Within r²SCAN, Hf2ZrTaTi8 (C2/m, No. 12) is found to have a density of 7.529 g/cm³, a mean distance to the nearest neighbour of 2.751 Å, a lattice constant a of 7.528 Å, a lattice constant b of 8.094 Å, a lattice constant c of 7.516 Å and a β of the conventional cell of 102.9 °.

Y2ScInN4 (P4mm) (+2% biaxial strain in the (001) plane, other dimensions held) was studied in r²SCAN, where its mean distance to the nearest neighbour equals 2.286 Å, its shortest distance from Sc to its first shell of neighbours equals 2.206 Å and its longest distance from Sc to its first shell of neighbours equals 2.437 Å.

Within HISS, Sn3Si2 (R3m, No. 160) is found to have a mean electron mass of 0.15 electron masses.

As measured, KInSe2 (C2/c) has a volume of 31.17 Å³/atom (diffraction). Within rev-vdW-DF2, KInSe2 (P-3m1, No. 164) is found to have a volume of 27.8 Å³ per atom.

Within GGA-PBEsol, In2PtAg (P4/mmm) is found to have a volume of 18.3 Å³ per atom.

aluminum thiophosphate (I-4, No. 82) was studied in r²SCAN, where its lattice constant a equals 5.591 Å, its lattice constant c equals 8.709 Å, its density equals 2.271 g/cm³ and its mean distance to the nearest neighbour equals 2.086 Å.

Within HSE, Sc3ZrN4 (Cmmm, No. 65) is found to have a calculated band gap of 0.00 eV.

Cs2CaGeCl6 (Fm-3m, No. 225) was studied in HSE12, where its calculated smallest direct gap equals 5.058 eV and its hole mass (harmonic mean over directions) equals 1.116 m_e.

Within HSE, Ga2SbBi (I-42d) is found to have a volume of 30.4 Å³ per atom.

Within GGA-PBEsol, NbTi2InB (P4/mmm, No. 123) is found to have an energy of formation of -0.33 eV per atom.

WMoSi (Pmmn, No. 59) was studied in r²SCAN, where its density of states within about 0.2 eV of the Fermi level equals 0.426 states/eV per atom, its Drude plasma energy (mean over directions) equals 4.058 eV and its resistivity times mean free path, ρλ (mean over directions) equals 15.71 10⁻¹⁶ Ω m².

Within PET-MAD-S 1.6 (machine-learned potential), Ta2V2CN (P-3m1, No. 164) is found to have an energy of formation of -0.81 eV per atom.

BaSnF6 (R-3m) was studied in SevenNet-0 (machine-learned potential), where its volume equals 15.9 Å³ per atom.

Ag2Ga2GeO6 (C2/m, No. 12) (P = 9 GPa) was studied in HSE, where its calculated band gap equals 2.63 eV.

BeCdSSe (Pmm2, No. 25) was studied in GGA-PBEsol, where its transverse speed of sound in a polycrystal equals 2.488 km/s and its elastic Debye temperature equals 303.3 K.

Within HSE06+D3(BJ), Mg2SeI2 (P-3m1, No. 164) is found to have a calculated smallest direct gap of 3.858 eV.

GaAlBi2 (R3m, No. 160) was studied in vdW-DF, where its energy of formation equals -0.05 eV per atom.

Within AFQMC, SnGeSe4 (I-4, No. 82) is found to have a cohesive energy of 3.314 eV/atom.

Within MACE-MPA-0 (machine-learned potential), In2Al4P3Sb3 (P3m1, No. 156) (remark: without LO-TO splitting) is found to have a top optical phonon of 409 cm⁻¹.

Ca2La4CoNi3 (Cm) was studied in HSE12s, where its calculated band gap equals 0.00 eV.

Within r2SCAN+D3(BJ), SbScS2Te (Cm, No. 8) is found to have a density of 4.602 g/cm³, a mean distance to the nearest neighbour of 2.616 Å, a lattice constant a of 18.98 Å, a lattice constant b of 3.864 Å, a lattice constant c of 7.083 Å and a β of the conventional cell of 95.03 °.

Within HSE12, C15 TiCo2 (Fd-3m, No. 227) (remark: without LO-TO splitting) is found to have a top optical phonon of 375 cm⁻¹.

L12 titanium trialuminide was studied in WC, where its density of states within about 0.2 eV of the Fermi level equals 0.593 states/eV per atom and its mean Fermi velocity equals 5.184 10⁵ m/s.

Fe2CoSn3 (Cmmm) was studied in WC (remark: doubtful: the result may owe much to the strain of another method's geometry), where its net moment equals 0.60 μB per atom.